DFT results

Task: estimate the r2SCAN+D3(BJ) result for Cd1 O2 Sn1 (space group P4mm).
Answer: orientationally averaged effective hole mass (harmonic average) 0.734 m_0

Task: estimate the PET-OMat-S (machine-learned potential) result for Pb4SeS3 (space group Pm-3m) (+1.2% biaxial strain in the (001) plane).
Answer: strain energy E$_{s}$ 3.083 meV per atom and mean biaxial stress (tension positive) 1.456 GPa

Q: What does PBE0@PBE give for germanium difluoride (GeF$_{2}$) (space group Pnma) (+0.75% biaxial strain in the (001) plane)?
A: The computed minimum vertical band gap is 6.316 eV.

Q: What does PET-OMat-S+D3(BJ) (machine-learned potential) give for Bi1 Sb1 Te3 (space group R3m) (+2.25% uniaxial strain along [1-100])?
A: The mean atomic volume is 33.1 A^3/atom.

Q: What does SevenNet-0 (machine-learned potential) give for Zr3TiSi4 (space group Pm)?
A: The mean atomic volume is 17.1 A^3/atom.

Task: estimate the PET-OMat-S (machine-learned potential) result for zinc-blende aluminum phosphide (+1.6% biaxial strain in the (001) plane).
Answer: strain energy E$_{s}$ 4.064 meV per atom and mean biaxial stress (tension positive) 1.934 GPa

Q: What does LDA give for Ni1 Si4 Ti2 Zr1 (space group Pmm2)?
A: The formation energy is -0.54 eV atom⁻¹.

Q: What does LDA give for Ge1 Sn1 Te4 (space group Cmc2$_{1}$)?
A: The frequency of the lowest Γ-point optical mode (negative values denote imaginary frequencies) is 21.72 cm-1.

Task: estimate the HSEsol result for Pb3 S1 Se2 (space group C2/m) (+3.6% biaxial strain in the (001) plane).
Answer: computed band gap E$_{g}$ 0.43 eV

Q: What does r2SCAN+D3(BJ) give for NaYZr2O6 (space group Amm2) (at 1.5 GPa)?
A: The average electron effective mass is 0.51 m_0.

Q: What does PBE give for L10 iron palladium (spins ferromagnetic) (remark: doubtful: it includes the strain energy of another functional's geometry)?
A: The formation energy is -0.04 eV atom⁻¹.

When unstrained Sb2SeTe2 (R-3m) is measured, the volume is 30.32 Å³/atom (302 K, diffraction).
Task: estimate the r2SCAN+D4 result for tetradymite-type Sb$_{2}$SeTe$_{2}$ (space group R$\bar{3}$m) (+3% uniaxial strain along [11-20]).
Answer: mean atomic volume 31.4 A^3/atom